{"formula": "ordered Ge₀.₅Si₂.₅C", "sg": "Pmm2", "case": "+1% biaxial strain in the (001) plane", "xc": "PET-OMAD-S (machine-learned potential)", "volume [Å³ per atom]": 14.9}
{"formula": "LiTaO₃ (lithium metatantalate)", "sg": "P4/mbm", "xc": "DFT-r2SCAN", "volume [Å³ per atom]": 11.3, "experiment": "LiTaO3 (R3c): volume 10.56 Å³/atom (diffraction)"}
{"formula": "Mo2V2S7Se", "sg": "Pm", "case": "-2% uniaxial strain along [001]", "xc": "PBE+D3(BJ)", "volume [Å³ per atom]": 16.8}
{"formula": "Ge2BiSbTe5", "sg": "P1", "case": "P1 order with 44% unlike pairs", "xc": "PET-OMat-S (machine-learned potential)", "volume [Å³ per atom]": 33.5}
{"formula": "Sn₂Au", "sg": "I4/mmm", "case": "-3.6% biaxial strain in the (001) plane", "xc": "PET-MAD-S 1.6 (machine-learned potential)", "volume [Å³ per atom]": 22.9, "experiment": "unstrained Sn2Au (Pbca): volume 23.88 Å³/atom (diffraction)"}
{"formula": "PbF₂ (lead difluoride)", "sg": "Fm3̄m", "case": "+1.2% biaxial strain in the (001) plane", "xc": "DFT-PBE", "volume [Å³ per atom]": 18.2, "experiment": "unstrained PbF2 (Fm-3m): volume 17.46 Å³/atom (diffraction)"}
{"formula": "Al₂GaInO₆", "sg": "R3", "xc": "MACE-MPA-0 (machine-learned potential)", "volume [Å³ per atom]": 10.0}
{"formula": "CaCO₃ (calcium carbonate)", "sg": "Pnma", "case": "-1% uniaxial strain along [001]", "xc": "DFT-PBE", "volume [Å³ per atom]": 12.9, "experiment": "unstrained CaCO3 (Pnma): volume 11.35 Å³/atom (diffraction)"}
{"formula": "Hg₅S₂Se₂Te", "sg": "I4̄m2", "xc": "DFT-PBE", "volume [Å³ per atom]": 30.4}
{"formula": "Zn₃HgS₂Se₂", "sg": "Cm", "case": "-0.75% uniaxial strain along [100]", "xc": "MACE-MPA-0 (machine-learned potential)", "volume [Å³ per atom]": 23.4}
{"formula": "NiCoFe₂", "sg": "P4mm", "xc": "MACE-MPA-0 (machine-learned potential)", "volume [Å³ per atom]": 11.5}
{"formula": "TaAgN₂", "sg": "R3̄m", "xc": "DFT-PBEsol", "volume [Å³ per atom]": 12.3}
{"formula": "Pt3Pd5", "sg": "Cmm2", "case": "+1% biaxial strain in the (001) plane", "xc": "MACE-MPA-0 (machine-learned potential)", "volume [Å³ per atom]": 15.6}
{"formula": "In6Ga2Te7S", "sg": "Amm2", "case": "at 3 GPa", "xc": "DFT-r2SCAN", "volume [Å³ per atom]": 28.1}
{"formula": "FeSi-type ruthenium monosilicide", "case": "-2.25% biaxial strain in the (001) plane", "xc": "MACE-MPA-0 (machine-learned potential)", "volume [Å³ per atom]": 12.9}
{"formula": "Ti₂NbHfO₈", "sg": "Cmm2", "case": "at 2.5 GPa", "xc": "PET-OMat-S (machine-learned potential)", "volume [Å³ per atom]": 11.5}